First-principles data

Au4Zn3Cd (space group R-3m)
functional: DFT-PBEsol
E<sub>f</sub>: -0.1 eV/atom

B1 niobium carbide, neutral C<sub>i</sub>, 32-atom supercell
functional: DFT-PBE
max. displacement of host atoms: 0.525 Å

zinc-blende SnC (space group F-43m), (110) surface, 5.4 Å film, hydrogen-capped
functional: HSE06@PBE
calculated minimum vertical band gap: 3.315 eV

Cu<sub>3</sub>Ir (space group Pm-3m, no. 221)
functional: DFT-r2SCAN
electronic DOS in a window of about ±0.4 eV centered on the Fermi energy: 0.637 states/eV per atom

C11b niobium disilicide, neutral Va<sub>Nb</sub>, Si-rich limit, 27-atom supercell
functional: PET-OMAD-S (machine-learned potential)
E<sub>f</sub>: 2.6 eV

4H-silver(0001) slab, 7.3-Å-thick slab
functional: SCC-DFTB (tight binding)
electronic DOS in a window of about ±0.2 eV centered on the Fermi energy: 0.370 states/eV per atom

zinc-blende cadmium telluride(110) slab, 9.4-Å-thick slab
functional: RPBE+D3
E<sub>vac</sub> − E<sub>CBM</sub>: 3.7 eV
experimental value: CdTe (cubic, F-43m): electron affinity 4.28 eV

GeO<sub>4</sub>Si(100) slab (space group P2<sub>1</sub>, no. 4), 13.2-Å-thick slab
functional: DFT-PBE
surface energy γ: 1.5 J/m²

Ir<sub>2</sub>NbO<sub>8</sub>W (space group Cmmm, no. 65), neutral Va<sub>O</sub> (next to 2 Ir and 1 Nb), 24-atom supercell
functional: DFT-PBEsol
mean radial displacement of the defect's first coordination shell (positive outward): -0.120 Å
max. displacement of host atoms: 0.154 Å

GeN<sub>4</sub>Si<sub>2</sub> (space group P1, no. 1), Sb<sub>Ge</sub> (site 2 of 4), 1 in every 4 substituted
functional: DFT-r2SCAN
remark: doubtful: it includes the strain energy of another functional's geometry
substitution energy: 4.1 eV

LiNaO<sub>6</sub>TaV (space group R3, no. 146)
functional: DFT (LDA)
electron effective mass m*: 2.20 m0

BiO<sub>2</sub>SSc (space group P-6m2, no. 187), neutral Va<sub>O</sub> (4-fold site), 30-atom host supercell, chemical potentials taken from the elemental phases
functional: DFT-PBEsol
E<sub>f</sub>: 3.4 eV

CdSeTeZn(11-20) slab (space group P3m1, no. 156), 8.6-Å-thick slab
functional: HSE06@PBE
calculated minimum vertical band gap: 2.497 eV

HInO<sub>2</sub> (space group Pmn2<sub>1</sub>, no. 31), neutral H<sub>i</sub>, 32-atom host supercell, chemical potentials taken from the elemental phases
functional: vdW-DF2
remark: doubtful: it includes the strain energy of another functional's geometry
E<sub>f</sub>: 1.6 eV

Al<sub>5</sub>GaS<sub>3</sub>Se<sub>3</sub>, freestanding sheet
functional: RPBE
remark: doubtful
ionization energy: 5.8 eV

GaIn<sub>2</sub>Se<sub>4</sub> (space group P3m1, no. 156), freestanding sheet, 1-layer
functional: rVV10
electronic DOS in a window of about ±0.2 eV centered on the Fermi energy: 0.433 states/eV per atom

CoMoNiSi<sub>6</sub>(100) slab (space group I4mm, no. 107), 3.6-Å-thick slab
functional: DFT-PBE
workfunction: 4.5 eV

chalcopyrite cadmium germanium arsenide(110) slab, 12.6-Å-thick slab
functional: HSEsol
calculated minimum vertical band gap: 1.297 eV
experimental value: bulk CdGeAs2 (I-42d): band gap 0.57 eV

Co<sub>3</sub>IrSi<sub>4</sub> (space group R3, no. 146), neutral Co<sub>Ir</sub>, 32-atom supercell
functional: DFT-r2SCAN
mean radial displacement of the defect's first coordination shell (positive outward): -0.057 Å
max. displacement of host atoms: 0.091 Å

GePd<sub>4</sub>Si (space group P-6, no. 174), Zn<sub>Ge</sub> (site 3 of 3), 1 in every 6 substituted
functional: DFT-PBE
lattice constant a: 6.656 Å
c-axis lattice parameter: 6.990 Å
mean dopant–neighbour distance over the 9 closest atoms: 2.645 Å
change in average atomic volume: -0.034 %

rock-salt silver chloride(001) slab, 11.1-Å-thick slab
functional: DFT (LDA)
remark: doubtful: it includes the strain energy of another functional's geometry
surface energy γ: 0.4 J/m²

ScTaInC (space group P63mc), neutral Sc-on-Ta antisite, under +0.8% of biaxial strain in the (0001) plane, 32-atom cell
functional: DFT-PBE
electronic DOS in a window of about ±0.4 eV centered on the Fermi energy: 0.357 states/eV per atom

GaSe (gallium selenide), freestanding sheet
functional: DFT-HSE06
ionization energy: 6.3 eV

CGe<sub>10</sub>SiSn<sub>4</sub> (space group Pm, no. 6)
functional: AM05
electronic DOS in a window of about ±0.4 eV centered on the Fermi energy: 0.148 states/eV per atom